{"formula": "orthorhombic Ga2Al2As3Sb", "sg": "Cmm2, #35", "case": "uniaxial strain ∥ [010]: +1%", "xc": "GFN1-xTB (tight binding)", "cell volume per atom [Å^3/atom]": 24.0}
{"formula": "tetragonal Sc2ZrIn", "sg": "P4/mmm, #123", "case": "(001)-plane biaxial strain: +2%", "xc": "HSE06 hybrid DFT", "cell volume per atom [Å^3/atom]": 23.5}
{"formula": "Ti3WSSe7", "sg": "Pm", "xc": "r2SCAN meta-GGA", "density of states within about 0.4 eV of the Fermi energy [states/eV per atom]": 0.411}
{"formula": "PtTe2", "sg": "P-3m1", "experiment": "PtTe2 (layered 1T, P-3m1): band gap 0.5 eV (monolayer, scanning tunneling spectroscopy)", "xc": "WC", "calculated band gap [eV]": 0.00}
{"formula": "chalcopyrite MgGeAs2", "case": "external pressure of 3 GPa", "xc": "PET-OMat-S+D3(BJ) (machine-learned potential)", "remark": "without LO-TO splitting", "top zone-centre optical mode [1/cm]": 319}
{"formula": "cubic BaSrFeTaO6", "sg": "F-43m, #216", "xc": "r2SCAN meta-GGA", "remark": "not the ground state; doubtful", "direction-averaged hole mass mh (harmonic mean) [m_e]": 0.679}
{"formula": "rhombohedral Pb5S3Se2", "sg": "R-3m, #166", "xc": "BEEF-vdW", "cell volume per atom [Å^3/atom]": 29.0}
{"formula": "orthorhombic Mn3Fe2RuNi3Ga3", "sg": "Imm2, #44", "xc": "HSE06 hybrid DFT", "remark": "doubtful", "cell volume per atom [Å^3/atom]": 13.0}
{"formula": "monoclinic BiSbTe3", "sg": "Cm, #8", "xc": "r2SCAN+D3(BJ)", "average nearest-neighbor distance around Bi (CN = 6) [angstrom]": 3.149, "average nearest-neighbor distance around Sb (CN = 6) [angstrom]": 3.108}
{"formula": "orthorhombic PdNiSi2", "sg": "Pmm2, #25", "xc": "r2SCAN meta-GGA", "dimensionless electron–phonon coupling λel-ph": 0.334, "electronic mean free path ℓ at 300 K [nm]": 11.05}
{"formula": "trigonal Ge2Te3", "sg": "P-31m, #162", "xc": "r2SCAN+rVV10", "density of states within about 0.4 eV of the Fermi energy [states/eV per atom]": 0.357}
{"formula": "cubic VO2", "sg": "Fm-3m, #225", "xc": "DFT (PBEsol)", "total magnetic moment per atom [μ_B/atom]": 0.33}
{"formula": "trigonal LaYO3", "sg": "P-3m1, #164", "case": "uniaxial strain ∥ [0001]: +1%", "xc": "PET-MAD-S 1.6 (machine-learned potential)", "cell volume per atom [Å^3/atom]": 15.0}
{"formula": "tetragonal IrCu8", "sg": "I4/mmm, #139", "case": "+1.5% axial strain along [110] at fixed cross-section", "xc": "PET-MAD-S 1.6 (machine-learned potential)", "lowest optical phonon frequency at Γ (imaginary shown as negative) [1/cm]": 116.1}
{"formula": "trigonal ZnHgSeTe", "sg": "P3m1, #156", "xc": "PET-OMAD-S (machine-learned potential)", "cell volume per atom [Å^3/atom]": 28.3}
{"formula": "MgCdZn2Se2S2", "sg": "C2", "case": "-0.75% biaxial strain in the (001) plane", "xc": "r2SCAN meta-GGA", "calculated band gap [eV]": 2.26}
{"formula": "trigonal Si7Ge9", "sg": "P3m1, #156", "case": "uniaxial strain ∥ [0001]: +1.6%", "xc": "HISS", "calculated band gap [eV]": 0.95}
{"formula": "PtPdPb", "sg": "C2/m", "xc": "r2SCAN meta-GGA", "remark": "without LO-TO splitting", "top zone-centre optical mode [1/cm]": 147}
{"formula": "monoclinic IrAgCu3", "sg": "Cm, #8", "xc": "DFT (PBEsol)", "remark": "doubtful: it relaxed to a cell whose proportions differ from the given one's by over 8%; without LO-TO splitting", "top zone-centre optical mode [1/cm]": 249}
{"formula": "orthorhombic KH2I", "sg": "Pmmn, #59", "xc": "optB88-vdW", "lowest optical phonon frequency at Γ (imaginary shown as negative) [1/cm]": -173.8}
{"formula": "BaAgAuSiSe4", "sg": "C2", "xc": "DFT-LDA", "enthalpy of mixing ΔH_mix from the I222 end members BaAu2SiSe4 and BaAg2SiSe4 [meV per atom]": 0.629}
{"formula": "Sn2Ge7Si3", "sg": "P3m1", "case": "+4.5% shear strain between [1-100] and [11-20]", "xc": "GFN1-xTB (tight binding)", "remark": "without LO-TO splitting", "top zone-centre optical mode [1/cm]": 426}
{"formula": "Heusler ScCo2Sn", "experiment": "volume 14.81 Å³/atom (diffraction)", "xc": "MS1", "cell volume per atom [Å^3/atom]": 15.0}
{"formula": "monoclinic BiIn2SbTe6", "sg": "Pm, #6", "case": "(001)-plane biaxial strain: +1.5%", "xc": "r2SCAN+D3(BJ)", "lowest optical phonon frequency at Γ (imaginary shown as negative) [1/cm]": 28.87}
{"formula": "triclinic WSCl4", "sg": "P-1, #2", "xc": "r2SCAN+D3(BJ)", "longest S–X distance (X = first-shell neighbor) [angstrom]": 2.082}
{"formula": "rhombohedral Bi3InSe6", "sg": "R3m, #160", "xc": "r2SCAN+D3(BJ)+SOC", "E_f [eV/atom]": -0.42}
{"formula": "RbTlO2", "sg": "R-3m", "case": "on the lattice of RbLaO2", "xc": "optB88-vdW", "calculated minimum direct energy gap [eV]": 0.549}
{"formula": "MoRhCu4", "sg": "F-43m", "xc": "SCAN", "density of states within about 0.2 eV of the Fermi energy [states/eV per atom]": 0.765}
{"formula": "tetragonal NaLiCdTiO4", "sg": "I-4, #82", "case": "(001)-plane biaxial strain: +3%", "xc": "DFT (PBEsol)", "cell volume per atom [Å^3/atom]": 13.2}
{"formula": "trigonal In7SnPb", "sg": "P312, #149", "xc": "DFT (PBEsol)", "B0 [GPa]": 47}
{"formula": "orthorhombic SeO2", "sg": "Ama2, #40", "xc": "HSE06 hybrid DFT", "calculated band gap [eV]": 4.93}
{"formula": "monoclinic Gd2Si2O7", "sg": "C2/m, #12", "case": "external pressure of 20 GPa", "xc": "BEEF-vdW", "maximum atom-resolved spin moment [Bohr magnetons]": 6.760}